Crystal; Space group; Case; experiment; Method; Remark; Result
tetragonal strontium aluminum zirconium oxide (SrAl₂ZrO₆); P4/mmm; -; -; PBEsol; -; lowest optical-branch frequency at the BZ center (negative for an imaginary mode) -247.0 1/cm
HfPtSi2; Pmc21; -3.6% biaxial strain in the (010) plane, other dimensions held; -; PBE+SOC; -; density of states N(E) averaged over approximately EF ± 0.2 eV 0.473 states/eV per atom
Bi₂InSbTe₆; -; 2D sheet; -; HSE06; -; calculated VBM–CBM gap 1.0 eV
monoclinic intermetallic Sr₃Zr₃Co₂Ni₂; Cm; ε_biax = -0.5% in the (100) plane; -; PBEsol; -; "unit-cell parameter a 14.28 Å; unit-cell parameter b 3.584 Å; length of lattice vector c 9.874 Å; mass density 5.654 g cm⁻³; ⟨dNN⟩ 2.575 Å; shortest Sr–neighbor distance in the first coordination shell 2.904 Å"
rhombohedral strontium aluminum hafnium oxide (SrAl₂HfO₆); R32; at 3 GPa; -; RPBE; -; atomic volume 11 A^3/atom
monoclinic tungsten titanium vanadium oxide (WTi₂VO₈); C2/m; +1% biaxial strain parallel to (010), zero out-of-plane strain; -; PW91; -; "density of states N(E) averaged over approximately EF ± 0.4 eV 0.504 states/eV per atom; spin polarization ratio near the Fermi energy 46.59 %; largest on-site spin moment 1.785 μB"
trigonal ordered W₀.₅Mo₀.₅S₀.₇₅Se₁.₂₅; P3m1; -; -; PBE+D3(BJ); -; hole effective mass mh* harmonically averaged over directions 0.933 m_e
rhombohedral intermetallic MnCoFe₆; R3̄m; -; -; MACE-MPA-0 (machine-learned potential); -; atomic volume 12 A^3/atom
monoclinic Cl₂Se₃; P2₁/c; -; -; GLLB-SC; doubtful; hole effective mass mh* harmonically averaged over directions 1.544 m_e
monoclinic Mo₂S₂Sb; P2₁/m; -2% axial strain in the [001] direction; unstrained Mo2S2Sb (P21/m): volume = 18.68 Å³/atom (diffraction); PBE; -; atomic volume 19 A^3/atom
diamond-cubic Ge; Fd-3m; -; microindentation hardness = 800 kgf/mm², or 7.85 GPa (single crystal), longitudinal speed of sound = 5.41 km/s, transverse speed of sound = 3.26 km/s, Debye temperature = 374 K (compiled low-temperature limit); PBE; -; "Vickers hardness (empirical model) 6.603 GPa; vL (polycrystal) 4.849 km/s; transverse wave speed cT in a polycrystalline solid 2.950 km/s; θD from elastic constants 336.4 K"
Hf2Zr3O10; R-3m; -3% uniaxial strain along [0001]; -; LAK; -; hole effective mass mh* harmonically averaged over directions 0.726 m_e
orthorhombic CN₂NbZr₂; Immm; -; -; PBEsol; -; "mass density 7.522 g cm⁻³; ⟨dNN⟩ 2.247 Å; unit-cell parameter a 3.212 Å; unit-cell parameter b 4.495 Å; length of lattice vector c 9.644 Å; average Zr-site bond length (6 nearest neighbors) 2.268 Å"
trigonal AsHg₂I; P3m1; -; -; PBEsol; -; "density of states N(E) averaged over approximately EF ± 0.2 eV 0.298 states/eV per atom; average Fermi velocity 6.616 10⁵ m/s"
Ta5MoN6; P-31m; -; -; SevenNet-l3i5 (machine-learned potential); -; "Hill shear modulus 154.4 GPa; polycrystalline Young's modulus (Hill) 403.7 GPa; elastic modulus C11 542.2 GPa; elastic modulus C12 279.8 GPa; elastic modulus C13 179.8 GPa; elastic modulus C33 800.5 GPa"
TaNb3P4; C2; -; -; PET-OMAD-S (machine-learned potential); without LO-TO splitting; maximum zone-center phonon frequency (no LO-TO splitting) 391 1/cm
double perovskite Ba₂LiO₆Re; -; -; -; PBEsol; -; atomic volume 13 A^3/atom
enargite AsCu₃S₄; -; ε_biax = -0.5% in the (001) plane; -; PBE; -; "strain energy 0.510 meV per atom; direction-averaged in-plane stress σip (positive for tension) -0.748 GPa"
tetragonal strontium manganese vanadium oxide (Sr₂MnVO₆); P4/mmm; -; -; SevenNet-l3i5 (machine-learned potential); -; elastic modulus C44 75.28 GPa
hexagonal ordered In₀.₅Ga₀.₅S; P6̄m2; -; -; PBE+D3(BJ); -; E_form -0.6 eV/atom
NaMgF3; Pnma; -; -; PBEsol; -; static dielectric constant κ 8
Al6P5As; P3m1; -; -; r2SCAN+rVV10; doubtful: it includes the strain energy of another functional's geometry; E_form -0.7 eV/atom
beta-Ge₃N₄; -; +1.5% biaxial strain parallel to (0001), zero out-of-plane strain; -; PBEsol; -; direction-averaged in-plane stress σip (positive for tension) 6.505 GPa
dhcp Pd; -; ε_biax = +2% in the (0001) plane; -; revPBE+SOC; -; "density of states N(E) averaged over approximately EF ± 0.2 eV 2.221 states/eV per atom; average Fermi velocity 2.081 10⁵ m/s"
B2 ScRu; Pm-3m; -; -; r2SCAN; -; bulk elastic modulus 151 GPa
Nb2Si; Fm-3m; -; -; PBE; -; bulk elastic modulus 156 GPa
orthorhombic titanium molybdenum nitride (Ti₂MoN₃); Immm; -; -; LDA; -; density of states N(E) averaged over approximately EF ± 0.2 eV 0.453 states/eV per atom
HfGeTi2O8; Pmm2; -; -; GLLB-SC; doubtful; hole effective mass mh* harmonically averaged over directions 2.666 m_e
orthorhombic ordered Zn₀.₅Hg₀.₅Se₀.₅Te₀.₅; Pmm2; ε_biax = +3% in the (001) plane; -; PBE; -; "strain energy 7.657 meV per atom; direction-averaged in-plane stress σip (positive for tension) 1.359 GPa"
rhombohedral hafnium telluride (Hf₃Te₄); R3̄m; +1.5% biaxial strain parallel to (0001), zero out-of-plane strain; -; PBE+D3(BJ); -; "⟨dNN⟩ 2.848 Å; shortest Hf–neighbor distance in the first coordination shell 2.839 Å; d_max from Hf to its first coordination shell 3.204 Å"
PbZnAsI; Pmm2; -; -; TPSS; doubtful: it includes the strain energy of another functional's geometry; E_form -0.1 eV/atom
tetragonal tin lead germanide (SnPbGe₂); P4̄m2; uniaxial [100] strain of +1.5%, laterally clamped; -; PBE; -; calculated VBM–CBM gap 0.0 eV